Pt5NiSi3 [No. 38] (biaxial ε_∥ = -3%, (001) plane) was studied in PBE, where its DOS near E_F (about ±0.2 eV) equals 0.222 states/eV per atom. Within PBEsol, diamond cubic elemental silicon [No. 227] is found to have a modulus of rigidity (Hill average) of 61.83 GPa, an isotropic Young's modulus in the Voigt–Reuss–Hill (VRH) scheme of 152.1 GPa, a C11 of 156.8 GPa, a C12 of 62.36 GPa and a C44 of 74.09 GPa. When it is measured, the shear modulus is 66.6 GPa (isotropic aggregate from single-crystal data), the Young's modulus is 169 GPa (single crystal, bulk crystal), the C11 is 166 GPa (single crystal, 300 K), the C12 is 63.9 GPa (diamond cubic, single crystal, 300 K, picosecond acoustics phonon imaging) and the C44 is 79 GPa (diamond, single crystal, 298 K, p-type, 160 ohm cm, Debye-Sears effect). Within PBEsol, tetragonal BaFe2As2 [I4/mmm] is found to have a volume of 18.8 Å³ per atom. In experiments on it, the volume is 20.43 Å³/atom (293 K, diffraction). Within PBE, zinc-blende beryllium selenide is found to have a mass per unit volume of 4.210 g cm⁻³, an average nearest-neighbour interatomic distance of 2.242 Å, a unit-cell parameter a of 5.178 Å and a shortest interatomic distance involving Be of 2.242 Å. Measurements on it find a density of 4.315 g/cm³ (sphalerite) and a = 5.139 Å (sphalerite, 298 K). TiTaAl6 [Cmmm] (+3% biaxial strain in the (001) plane) was studied in PBE, where its DOS near E_F (about ±0.2 eV) equals 0.292 states/eV per atom. Within PW91, a two-dimensional structure of CoBrCl (both in-plane lattice constants changed by +0.5%) is found to have an ionisation energy of 6.17 eV. Within r2SCAN, In3AlP4 [No. 215] (biaxial ε_∥ = +1.2%, (001) plane) is found to have a mass per unit volume of 4.184 g cm⁻³, an average nearest-neighbour interatomic distance of 2.462 Å, a minimum first-shell coordination distance d_min of P of 2.404 Å, a first-shell P bond distance (max.) of 2.560 Å and a strain perpendicular to the (001) plane of -1.295 %. In3Al3AsSb5 [P3m1] was studied in LDA, where its volume equals 30.1 Å³ per atom. Within PBE, AuInSTe [No. 160] (remark: doubtful) is found to have a unit cell dimension c of 21.69 Å. rock-salt GaN [Fm-3m] was studied in GFN1-xTB (tight binding), where its bulk modulus K equals 115 GPa. Measurements on GaN (Fm-3m) find a bulk modulus of 208 GPa (rock salt, high-pressure phase, bulk sample, high-pressure X-ray diffraction). Within r2SCAN, MoTi2NbN4 [No. 10] (with the lattice vectors of ZrTi2NbN4) is found to have a DOS near E_F (about ±0.2 eV) of 0.475 states/eV per atom. La2MgSnO6 [No. 123] was studied in PBEsol (remark: doubtful), where its hole effective mass m_h* harmonically averaged over directions equals 1.143 m0. Within PBEsol, Rb4CuPBr3 [No. 187] is found to have a theoretical band gap of 0.00 eV. In8TeS3Se4 [P3m1] (+1% uniaxial strain along [1-100]) was studied in PBE+D3(BJ), where its volume equals 29.1 Å³ per atom. CaSrSn2O6 [No. 123] (pressurized to 4 GPa) was studied in PBEsol, where its dilatation ΔV/V equals -2.345 %. Within PBE+D4, AuAl5S8 [No. 216] is found to have a minimum optical phonon frequency ω_min at the Γ point (imaginary modes negative) of 68.22 1/cm.